Task: estimate the r²SCAN+U+rVV10 result for Cu₂PuBr₆ (space group P2₁/c).
Answer: average Cu Bader charge 0.54 e, average Pu Bader charge 2.01 e and average Br Bader charge -0.52 e

Q: What does r2SCAN give for CePt4In (space group F-43m)?
A: The mean Bader atomic volume of cerium is 18.0 Å^3, the mean Bader atomic volume of platinum is 18.7 Å^3 and the mean Bader atomic volume of indium is 17.8 Å^3.

Q: What does r2SCAN give for Ca₂FeO₃Cl (space group P4/nmm)?
A: The Néel temperature TN is 410 K, the mean-field critical temperature is 917 K, the paramagnetic Curie temperature θp is -847 K, the energy width of the spin-wave spectrum is 104 meV and the max. magnon speed is 42 km/s.
Experiment gives it a Néel temperature of 360 K (roughly, by Mössbauer spectroscopy, on a powder).

Task: estimate the r²SCAN+rVV10 shifted to the HSE06 gap result for KAsS₃ (space group P2₁).
Answer: n∞ 2.34, ε_inf 5.46, refractive index n (λ = 589 nm) 2.53, long-wavelength birefringence 0.290, refractive-index anisotropy at 589 nm 0.410 and direct-transition absorption onset at α = 1 × 10⁴ cm⁻¹ 2.75 eV

Q: What does r2SCAN give for HfPd2Pt (space group Cmcm)?
A: The calculated band-gap energy is 0.0 eV.

Task: estimate the r2SCAN result for LiPO3 (space group P21/c).
Answer: electron effective mass along b 0.57 m_0, effective electron mass at 4° to the c direction 0.58 m_0 and effective electron mass at 4° to the a* axis 0.65 m_0

Task: estimate the r2SCAN result for CaNi₂Al₉ (space group P6/mmm).
Answer: reflectivity for light of wavelength 450 nm 65 %, reflectivity for light of wavelength 550 nm 68 %, reflectivity for light of wavelength 633 nm 63 % and reflectivity for light of wavelength 650 nm 63 %

Q: What does r2SCAN give for LaY5Ag4 (space group P4/mmm)?
A: The imaginary part of the interband dielectric function at 3 eV is 6.1 and the imaginary part of the interband dielectric function at 5 eV is 4.2.

Task: estimate the r2SCAN result for LaOsO5 (space group C2/c).
Answer: magnitude of the Os spin magnetic moment with spin-orbit coupling 0.30 μB

Q: What does r²SCAN+U give for Fe₅O₂F₈ (space group P2₁/c)?
A: The distance between the nearest iron and oxygen atoms is 1.83 angstrom and the distance between the nearest iron and fluorine atoms is 1.98 angstrom.

Task: estimate the r2SCAN result for FePd₅Au₆ (space group Immm).
Answer: resistivity–mean free path product along the worst axis 15.1 ×10⁻¹⁶ Ω m² and transport spin polarization 58 %

Task: estimate the r2SCAN result for Y₂Ga₃Ge₂ (space group C2/m).
Answer: abs. cross section per particle volume (small sphere in water, 400–700 nm) 11 μm²/μm³ and abs. cross section per particle volume (small sphere in water, 700–1350 nm) 3.7 μm²/μm³

Q: What does r2SCAN give for CaAu₄Ge₂ (space group C2/m)?
A: The CIE 1976 lightness is 82, the CIELAB a* is -1, the colour coordinate b* is 3 and the chroma (C*ab) is 4.

Q: What does r2SCAN give for Mn₃NiRh₄ (space group Pmmm)?
A: The unscreened plasma energy of the conduction electrons is 4.61 eV, the minimum unscreened plasma energy over polarizations is 4.12 eV, the lowest-energy plasmon is 22.31 eV, the percentage of solar radiation absorbed by an opaque slab is 33 %, the visible light transmission (VLT) through a 10 nm film is 12 % and the width of the hyperbolic region is 0.00 eV.

Q: What does GW (G0W0@r²SCAN) give for Y₂AgAuS₄ (space group P-6m2)?
A: The calculated minimum direct energy gap is 3.59 eV, the Z_VBM is 0.77, the QP weight at the CBM is 0.80, the calculated E_gap with SO coupling is 3.20 eV and the calculated minimum direct band gap with spin-orbit coupling is 3.47 eV.

Task: estimate the r2SCAN result for ScPtSi₂ (space group Pnma).
Answer: unscreened plasma energy of the conduction electrons 3.50 eV, minimum unscreened plasma energy over polarizations 2.53 eV, lowest-energy plasmon 18.46 eV, percentage of solar radiation absorbed by an opaque slab 49 %, visible light transmission (VLT) through a 10 nm film 27 % and width of the hyperbolic region 0.00 eV

Task: estimate the r2SCAN result for CrMn4Ru (space group C2).
Answer: average Cr Bader charge 0.56 e, average Mn Bader charge 0.08 e and average Ru Bader charge -0.89 e

Task: estimate the r²SCAN+rVV10 result for Cu2FeInTe4 (space group I-4).
Answer: rate of change of the band gap with pressure -20.3 meV/GPa, calculated volumetric deformation potential of the energy gap 1.12 eV, relative change in magnetic moment per unit volumetric strain, (dM/M)/(dV/V) 0.24 and inverse volume compressibility 55.1 GPa

Q: What does r2SCAN give for LaMnNi4 (space group P-6m2)?
A: The distance between nearest nickel atoms is 2.44 angstrom, the distance between the nearest manganese and nickel atoms is 2.48 angstrom and the distance between the nearest lanthanum and manganese atoms is 2.93 angstrom.

Task: estimate the r²SCAN with spin–orbit coupling result for YAg₃Te₃ (space group R-3).
Answer: SOC-corrected r2SCAN band gap 1.16 eV

Task: estimate the r2SCAN result for SrYbZn₂O₂S₂ (space group P3m1).
Answer: CIE 1976 lightness 44, CIELAB a* 9, colour coordinate b* -1 and chroma (C*ab) 9

Q: What does r2SCAN give for cesium aluminum hydride (space group Pnma)?
A: The bulk-to-shear modulus ratio is 2.13, the longitudinal elastic wave velocity (vl) is 2.63 km/s, the transverse wave speed cT is 1.41 km/s, the Debye sound velocity vD is 1.58 km/s, the ΘD is 174 K and the theoretical minimum κL is 0.42 W/(m K).

Q: What does r²SCAN+rVV10 give for C₇H₇IO (space group Pca2₁)?
A: The E_hull is 215 meV per atom, the crystal binding energy relative to isolated atoms is 4.75 eV per atom, the density ρ is 2.15 g/cm^3 and the formation enthalpy with spin-orbit coupling is -0.089 eV per atom.

Q: What does r²SCAN+rVV10 give for Cs₂K₃CuAs₂ (space group P6₃/mmc)?
A: The Cs 5p orbital occupancy per atom is 6.0, the occupied Cs 5p band center relative to the valence band maximum is -10.09 eV, the K 3p orbital occupancy per atom is 6.0, the occupied K 3p band center relative to the valence band maximum is -15.19 eV, the Cu 3d orbital occupancy per atom is 9.8 and the occupied Cu 3d band center relative to the valence band maximum is -2.15 eV.